Computed values

Calculations on AgVO$_{3}$ in Cmcm with hybrid DFT (HSE06) yield a calculated bandgap energy of 3.18 eV.

Calculations on MgO2 in Pa-3 (start: r²SCAN) with GW (G₀W₀@r²SCAN) yield a calculated bandgap energy of 8.15 eV. Experiment gives MgO2 (Pa-3) an optical gap of 4.41 eV (nanostructure, UV-Vis absorption).

With r²SCAN+rVV10, we obtain for Cs$_{2}$S$_{2}$ in Immm a calculated bandgap energy of 1.91 eV.

With hybrid DFT (HSE06), we obtain for Na3ScF6 in R-3 a calculated bandgap energy of 9.13 eV.